Crystal  Space group  Case  Functional  Remark  Result  expt.
NiSnZr half-Heusler  -  -  r2SCAN+rVV10  -  volume 18.9 Å³/atom  volume = 19.04 Å³/atom (diffraction)
stannite-type CdCu$_2$SiTe$_4$  -  -  HSEsol  -  net moment 0.00 μB/atom  -
(331) cubic NOs$_2$Zr$_4$ surface  Fd$\bar{3}$m  -  r²SCAN  -  surface energy 2.32 J/m2  -
monoclinic BaO$_8$V$_3$  P2$_1$/m  -  r2SCAN+U  without scattering by spins  lattice thermal conductivity along a at 300 K by the Boltzmann equation in r2SCAN+U 1.29 W/(m K); lattice thermal conductivity along b at 300 K by the Boltzmann equation in r2SCAN+U 1.97 W/(m K); lattice thermal conductivity along c at 300 K by the Boltzmann equation in r2SCAN+U 0.89 W/(m K); lattice thermal conductivity in its best direction at 300 K by the Boltzmann equation in r2SCAN+U 1.97 W/(m K); mean lattice thermal conductivity with one isotope of each element at 300 K by the Boltzmann equation in r2SCAN+U 1.38 W/(m K)  -
cubic BeSe$_4$Zn$_3$  P$\bar{4}$3m  -  Boltzmann equation in r2SCAN  -  share of the lattice thermal conductivity that is tunnelling between modes at 300 K by the Boltzmann equation in r2SCAN 0.94 %; ratio of the best direction's lattice thermal conductivity to the worst's at 300 K by the Boltzmann equation in r2SCAN 1.00; lattice thermal conductivity in r2SCAN at 300 K in the worst direction 16.0 W/(m K); mean width of the phonons, as a share of their frequency, at 300 K by the Boltzmann equation in r2SCAN 0.65 %; mean lattice thermal conductivity at 300 K by the Boltzmann equation in r2SCAN 15.97 W/(m K)  -
CaGeTe2  P4/mmm  -  r2SCAN+rVV10  -  theoretical band gap 0.74 eV  -
Co2TiSi  Fm-3m  -  r²SCAN  -  largest atomic moment 1.17 μB; magnetisation 0.50 T; size of the spin polarisation at Fermi level 100 %; lead of parallel spins over the best other order 145 meV per magnetic atom  saturation moment per atom = 0.4725 μB (polycrystal, 2 K, SQUID-VSM saturation magnetization)
(001) orthorhombic BiIn$_2$Te$_3$ surface  Immm  -  r2SCAN+rVV10  -  surface energy 0.37 J/m2  -
hexagonal AuGe  P6$_3$/mmc  -  r²SCAN  -  volume 19.6 Å³/atom  -
monoclinic I$_3$TeTl  P2$_1$/c  temperature: 900, bands: hse06, carriers: holes, doping: 19  perturbation theory (r2SCAN)  -  electronic permittivity, as AMSET was given it 7.2  -
triclinic Ga$_3$InO$_6$  P$\bar{1}$  -  the Bethe-Salpeter equation (on r2SCAN's bands, from G0W0's gap)  -  theoretical photon energy of the first bright exciton (counted from G0W0's gap) 4.24 eV  -
orthorhombic C$_3$HfTi$_2$  Immm  -  r²SCAN  -  energy of formation -0.97 eV/atom  -
(XeF2)(N2O4)  P-1  -  rev-vdW-DF2  -  density 2.95 g/cm³; energy above competing phases 87 meV/atom  -
InGa2Te3  C2/m  -  LDA  -  energy of formation -0.28 eV/atom  -
Nb4SiC2  Cmcm  (130) surface  r²SCAN  -  surface energy 1.94 J/m2  -
DyMnO3  Pnma  -  r2SCAN+U  -  shear modulus 80 GPa; Young's modulus 208 GPa  -
monoclinic Ag$_2$Cd  C2/c  -  r²SCAN  -  density 9.99 g/cm³; energy above competing phases 1 meV/atom; cohesive energy 2.32 eV/atom; states at Fermi level 0.27 per eV per atom  -
wilhelmkleinite (As$_2$Fe$_2$H$_2$O$_{10}$Zn)  -  -  r2SCAN+U  -  net moment 0.00 μB/atom  -
GaAlN2  Pna21  -  r2SCAN+rVV10  -  bulk modulus 207 GPa  -
orthorhombic Al$_4$O$_7$Si  Pmn2$_1$  -  r²SCAN  -  electronic permittivity by r2SCAN 2.90  -
(11$\bar{2}$0) hexagonal Fe$_3$Sc$_2$Si surface  P6$_3$/mmc  -  r²SCAN  -  work function 3.81 eV  -
RuB4  Pmmn  -  r²SCAN  -  bulk modulus 280 GPa  -
K2HgSnSe4  I-42m  (100) surface  r²SCAN  -  ionization energy 5.85 eV  -
orthorhombic AgO$_2$Rb  Cmcm  -  r²SCAN  -  volume 21.2 Å³/atom  -
rhombohedral MgO$_3$Zr  R$\bar{3}$  -  r²SCAN  without LO-TO splitting  top optical phonon 662 cm-1  -
orthorhombic Rb$_2$S$_2$Se  Cmc2$_1$  -  perturbation theory (r2SCAN)  -  electronic permittivity, as AMSET was given it 4.2  -
tetragonal Ga$_2$SeSi  I$\bar{4}$2d  -  G0W0 with spin-orbit coupling  -  theoretical band gap 1.83 eV  -
(102) tetragonal MoNb$_6$Ru surface  I4/mmm  -  r2SCAN+rVV10  -  work function 3.73 eV  -
In2SiO5  C2/c  -  PBE0  -  static permittivity 10.8  -
orthorhombic GeHoPt  Pnma  -  r²SCAN  -  spread of the superconducting gap over the Fermi surface in r2SCAN 55 %; coherence length without defects in r2SCAN 541 nm; London penetration depth without defects in r2SCAN 58 nm; product of λ and the phonons' mean square energy in r2SCAN 84 meV²; logarithmic mean energy of the phonons that couple in r2SCAN 11.0 meV; depairing current density without defects 5.5 MA/cm²  -
orthorhombic Ga$_2$SSe  Pnma  -  r2SCAN+rVV10  -  lowest optical vibration at Γ 19 cm⁻¹; highest vibration at Γ, with the longitudinal shift 346 cm⁻¹; static permittivity across the layers 5.63  -
orthorhombic O$_6$Ta$_2$Zn  -  -  r2SCANh  -  theoretical band gap 4.43 eV  band gap = 4.36 eV